Calculated properties

With r²SCAN+rVV10 shifted to the HSE06 gap, we obtain for ordered Rb<sub>1.5</sub>K<sub>0.5</sub>InBr<sub>3</sub> in C2/m, #12 a refractive index at long wavelengths of 1.83, an electronic permittivity of 3.35, a refractive index at 589 nm of 1.89, a birefringence at long wavelengths of 0.009, a birefringence at 589 nm of 0.008 and a Abbe number of 17.

With r²SCAN+rVV10 shifted to the HSE06 gap, we obtain for AgHgSI in Pmma a refractive index at long wavelengths of 2.44, an electronic permittivity of 5.97, a refractive index at 589 nm of 2.63, a birefringence at long wavelengths of 0.166, a birefringence at 589 nm of 0.188 and an onset of direct absorption at 1 per μm of 2.52 eV.

Calculations on MnCa<sub>2</sub>N<sub>3</sub> in P-1, #2 with r²SCAN shifted to the HSE06 gap yield a refractive index at long wavelengths of 2.72, an electronic permittivity of 7.41, a refractive index at 589 nm of 3.18, a birefringence at long wavelengths of 0.534, a birefringence at 589 nm of 0.797 and an onset of direct absorption at 1 per μm of 1.69 eV.

Calculations on VCaCs<sub>2</sub>Cl<sub>6</sub> in Fm-3m, #225 with r²SCAN+U+rVV10 shifted to the HSE06 gap yield a refractive index at long wavelengths of 1.72, an electronic permittivity of 2.97, a refractive index at 589 nm of 1.74, a Abbe number of 46, an onset of direct absorption at 1 per μm of 5.25 eV and a computed onset above band gap of 0.99 eV.

Calculations on C<sub>8</sub>H<sub>8</sub>CuN<sub>14</sub>O<sub>4</sub> in P2<sub>1</sub>/c, #14 with r²SCAN+rVV10 shifted to the HSE06 gap yield a refractive index at long wavelengths of 1.68, an electronic permittivity of 2.82, a refractive index at 589 nm of 1.70, a birefringence at long wavelengths of 0.353, a birefringence at 589 nm of 0.373 and a Abbe number of 46.

With r²SCAN+rVV10 shifted to the HSE06 gap, we obtain for C<sub>13</sub>H<sub>10</sub>CuN<sub>2</sub>O<sub>6</sub> in P-1, #2 a refractive index at long wavelengths of 1.82, an electronic permittivity of 3.30, a refractive index at 589 nm of 1.87, a birefringence at long wavelengths of 0.435, a birefringence at 589 nm of 0.497 and a Abbe number of 21.

Calculations on Cs2CaCdBr6 in P-3m1 with r²SCAN+rVV10 shifted to the HSE06 gap yield a refractive index at long wavelengths of 1.80, an electronic permittivity of 3.24, a refractive index at 589 nm of 1.84, a birefringence at long wavelengths of 0.002, a birefringence at 589 nm of 0.000 and a Abbe number of 31.

With r²SCAN+U+rVV10 shifted to the HSE06 gap, we obtain for V<sub>2</sub>SnBr<sub>6</sub> in C2/m, #12 a refractive index at long wavelengths of 2.10, an electronic permittivity of 4.42, a refractive index at 589 nm of 2.19, a birefringence at long wavelengths of 0.115, a birefringence at 589 nm of 0.129 and a Abbe number of 16.

With r²SCAN shifted to the HSE06 gap, we obtain for TaInF<sub>6</sub> in P1, #1 a refractive index at long wavelengths of 1.68, an electronic permittivity of 2.82, a refractive index at 589 nm of 1.71, a birefringence at long wavelengths of 0.027, a birefringence at 589 nm of 0.031 and a Abbe number of 30.

Calculations on YCs<sub>2</sub>P<sub>2</sub>S<sub>7</sub> in C2, #5 with r²SCAN+rVV10 shifted to the HSE06 gap yield a refractive index at long wavelengths of 2.15, an electronic permittivity of 4.63, a refractive index at 589 nm of 2.23, a birefringence at long wavelengths of 0.110, a birefringence at 589 nm of 0.130 and a Abbe number of 19.

Calculations on Cu3TeS3F in R3m with r²SCAN shifted to the HSE06 gap yield a refractive index at long wavelengths of 2.89, an electronic permittivity of 8.35, a refractive index at 589 nm of 3.84, a birefringence at long wavelengths of 0.456, a birefringence at 589 nm of 1.355 and an onset of direct absorption at 1 per μm of 1.86 eV.

With r²SCAN+rVV10 shifted to the HSE06 gap, we obtain for Ge<sub>4</sub>SiSe<sub>6</sub> in Cc, #9 a refractive index at long wavelengths of 3.07, an electronic permittivity of 9.42, a refractive index at 589 nm of 3.88, a birefringence at long wavelengths of 0.280, a birefringence at 589 nm of 1.005 and an onset of direct absorption at 1 per μm of 1.82 eV.

Calculations on InTlLi<sub>2</sub>Te<sub>4</sub> in I-4, #82 with r²SCAN shifted to the HSE06 gap+SOC yield a refractive index at long wavelengths of 2.77, an electronic permittivity of 7.68, a refractive index at 589 nm of 3.57, a birefringence at long wavelengths of 0.000, a birefringence at 589 nm of 0.028 and an onset of direct absorption at 1 per μm of 1.51 eV.

Calculations on sillenite bismuth silicon oxide with r²SCAN shifted to the HSE06 gap yield a refractive index at long wavelengths of 2.31, an electronic permittivity of 5.36, a refractive index at 589 nm of 2.41, a Abbe number of 19, an onset of direct absorption at 1 per μm of 3.94 eV and a computed onset above band gap of 0.33 eV. Experiment gives it a refractive index of 2.54 (single crystal, at 633 nm) and an electronic permittivity of 5.7 (long-wavelength limit of the refractive index squared).

Calculations on CsNaSb in I4/mmm with r²SCAN+rVV10 shifted to the HSE06 gap yield a refractive index at long wavelengths of 2.57, an electronic permittivity of 6.62, a refractive index at 589 nm of 2.88, a birefringence at long wavelengths of 0.226, a birefringence at 589 nm of 0.639 and an onset of direct absorption at 1 per μm of 0.86 eV.

Calculations on Ra3OsO7 in P4/mbm with r²SCAN shifted to the HSE06 gap yield a refractive index at long wavelengths of 2.59, an electronic permittivity of 6.71, a refractive index at 589 nm of 2.64, a birefringence at long wavelengths of 0.034, a birefringence at 589 nm of 0.098 and an onset of direct absorption at 1 per μm of 1.10 eV.